DFT results

Task: estimate the a learned potential, on a structure that the potential relaxed and DFT didn't result for ZrOS [R-3m].
Answer: volume by a learned potential, on a structure that it relaxed and DFT didn't 17.22 Å³ per atom, formation energy by a learned potential, on a structure that it relaxed and DFT didn't -2.527 eV per atom and energy above rivals by a learned potential, on a structure that it relaxed and DFT didn't 302 meV per atom
Experimentally, ZrOS (P213) has a volume of 15.40 Å³/atom (diffraction).

Q: What does a learned potential, on a structure that the potential relaxed and DFT didn't give for ZrOSe [Pnma, No. 62]?
A: The volume by a learned potential, on a structure that it relaxed and DFT didn't is 17.97 Å³ per atom, the formation energy by a learned potential, on a structure that it relaxed and DFT didn't is -2.620 eV per atom and the energy above rivals by a learned potential, on a structure that it relaxed and DFT didn't is 48 meV per atom.